Computed values

Hf₂V₃N₅ [R3̄m] / LAK / density of states within about 0.2 eV of the Fermi level: 0.641 states/eV per atom
HfFe6Ge6 [P6/mmm], spins alternating (0001) planes / PBE / density of states within about 0.4 eV of the Fermi level: 0.831 states/eV per atom / largest spin moment on one atom: 1.574 μB [experiment: HfFe6Ge6 (P6/mmm): ordered moment = 1.9 μB (for Fe, at a low temperature, by neutron diffraction, on a powder)]
Ta2S5 [Cmmm] / MACE-MPA-0 (machine-learned potential) (remark: without LO-TO splitting) / top optical phonon: 362 cm⁻¹
zinc-blende ZnS / r2SCAN / lattice constant a: 5.390 Å / density: 4.133 g/cm³ / mean distance to the nearest neighbour: 2.334 Å [experiment: a = 5.417 Å (sphalerite), density = 4.08 g/cm³ (zincblende, theoretical (fully dense))]
AlBNAs [P-6m2], on the lattice of AlBNP / PBE+D3(BJ) / elastic constant C33: 52.80 GPa / elastic constant C44: 0.79 GPa
B19′ NiTi, (010) biaxial strain, ε = -1.5% / r2SCAN / density of states within about 0.2 eV of the Fermi level: 0.489 states/eV per atom / mean Fermi velocity: 2.430 10⁵ m/s / energy relative to the unstrained cell: 3.509 meV/atom / mean in-plane stress, positive in tension: -3.106 GPa
HgBa₂CuO₄ [P4/mmm], (001) biaxial strain, ε = -3% / BLYP / volume: 19 Å³ per atom
BaTiO3 [Amm2], +3% biaxial strain in the (001) plane, other dimensions held / rigid-ion Morse (force field) (remark: doubtful) / energy relative to the unstrained cell: 26.39 meV/atom / mean in-plane stress, positive in tension: 10.22 GPa
NbTi₃Si₂Ge₂ [Pmmm], +1.5% strain applied along the [001] axis / PBE / density of states within about 0.2 eV of the Fermi level: 0.642 states/eV per atom / energy relative to the unstrained cell: 1.468 meV/atom / uniaxial stress, positive in tension: 1.839 GPa
zinc-blende InAs [F4̄3m], (111) biaxial strain, ε = +2.4% / PW91 (remark: doubtful: it includes the strain energy of another functional's geometry) / energy relative to the unstrained cell: -2.334 meV/atom
ZrRuN2 [P-6m2] / TPSS / volume: 11 Å³ per atom
K₂LaLuTe₄ [C2/m] / PBEsol / bulk modulus: 29 GPa
ordered Cd₀.₅Hg₀.₅Se [R3m] / PBE / volume: 30 Å³ per atom
ordered Hf₀.₅Ti₀.₅O₂ [I4̄m2], at 10 GPa / GW (G₀W₀@PBE) / theoretical smallest direct gap: 4.470 eV
BaPbZr₂O₆ [P4/mmm], (001) biaxial strain, ε = +0.5% / LDA (remark: doubtful) / hole mass (harmonic mean over directions): 1.470 m_e
GaAl6P7 [R3m], +3% uniaxial strain along [1-100] / MACE-MPA-0+D3(BJ) (machine-learned potential) / energy relative to the unstrained cell: 6.721 meV/atom / uniaxial stress, positive in tension: 3.637 GPa
ordered Hf₀.₂₅Ti₀.₇₅O₂ [C222], (001) biaxial strain, ε = -2% / PBEsol / mean electron mass: 0.63 electron masses
HfPtSi [F4̄3m] / r2SCAN / hole mass (harmonic mean over directions): 0.401 m_e / shear modulus (Hill average): 74.53 GPa / Young's modulus (Hill average): 196.1 GPa / elastic constant C11: 251.6 GPa / elastic constant C12: 139.9 GPa
WHf₂SiO₈ [P3m1], at 8 GPa / PBEsol / theoretical band gap: 0.0 eV
defect chalcopyrite HgGa₂S₄, (001) biaxial strain, ε = +1.5% / HSE06@PBE / theoretical band gap: 2.6 eV [experiment: unstrained HgGa2S4 (I-4): band gap = 2.84 eV (single crystal, photoelectric measurements)]
Ga3PAs2 [P3m1] / PBE+D3(BJ) / theoretical band gap: 0.7 eV
ScCu₂GaO₄ [P3̄m1] / mBJ (remark: doubtful) / hole mass (harmonic mean over directions): 1.665 m_e
W₂HfCN₂ [I4/mmm] / MACE-MPA-0 (machine-learned potential) / energy of formation: -0.5 eV per atom
double perovskite Cs₂NaBiF₆, lattice fixed to that of Cs₂NaYF₆ / PBE0@PBE / theoretical smallest direct gap: 7.426 eV
In6Se7 [P21/m], +1.6% biaxial strain in the (001) plane / PBEsol / theoretical smallest direct gap: 0.168 eV [experiment: unstrained In6Se7 (P21/m): smallest direct gap = 0.77 eV (300 K, microthermoreflectance)]
SbS [P63/mmc] / r2SCAN / energy of formation: 0.1 eV per atom
In₄AsN₃ [P4̄3m] / PET-MAD-S 1.6 (machine-learned potential) / lowest optical phonon at the zone centre (negative if imaginary): 89.40 cm⁻¹
MgCuO₂ [Pmn2₁] / r2SCAN / density of states within about 0.2 eV of the Fermi level: 0.428 states/eV per atom / spin polarisation near the Fermi level: -95.91 % / largest spin moment on one atom: 0.632 μB
NdNi2As2 [P4/nmm] / PBE / volume: 17 Å³ per atom [experiment: volume = 16.15 Å³/atom (diffraction)]
YGa₂AlP₄ [Pm] / LDA / mean electron mass: 0.39 electron masses
HfNbCN [P4/mmm] / PBE / volume: 12 Å³ per atom
GeSi₂ [Imm2] / r2SCAN / theoretical smallest direct gap: 1.279 eV